Simulation summary

B2 AuMg [Pm-3m, cubic] by LAK → mean atomic volume 18.2 Å3/atom [measured: volume = 17.31 Å³/atom (diffraction)]